Task: estimate the HSE06@PBE result for ordered In$_{0.25}$Al$_{0.75}$P$_{0.25}$As$_{0.75}$ in #6.
Answer: calculated band gap 1.84 eV

Task: estimate the HSEsol result for a sheet of WSeTe in P63mc (1 layer).
Answer: calculated band gap 1.95 eV

Task: estimate the DFT (PBE) result for a sheet of As4Se5S.
Answer: calculated band gap 1.81 eV

Task: estimate the DFT (PBE) result for double perovskite Ba$_2$YTaO$_6$(110) surface in #225 (slab thickness = 6.0 Å).
Answer: calculated band gap 2.15 eV
Experimentally, bulk Ba2YTaO6 (Fm-3m) has a band gap of 4.6 eV (powder, diffuse reflectance).